Compound; Symmetry; System; Functional; Remark; Volume [Å³/atom]; experiment
MoVAl6; P4/mmm; -; PET-MAD-S 1.6 (machine-learned potential); -; 14.6; -
Cu₆SnWSe₇S; R3m, No. 160; -; PET-MAD-S 1.6 (machine-learned potential); -; 21.9; -
CaCuAl; I4/mmm, No. 139; -; LDA; -; 20.3; -
Sc₃InN₄; Pm3̄m, No. 221; -1% axial strain in the [111] direction; PBEsol; -; 11.5; -
Bi₂SeSTe; Cm, No. 8; -; vdW-DF; -; 33.4; -
Na₂HfCl₂Br₄; C2/m, No. 12; -; PBEsol; doubtful: two programs disagree under PBEsol; 29.6; -
alpha-vanadium pentoxide; -; -; r2SCAN; -; 12.7; volume 12.65 Å³/atom (diffraction)
Sr4TeSe3; P4/mmm; -; LDA; -; 30.3; -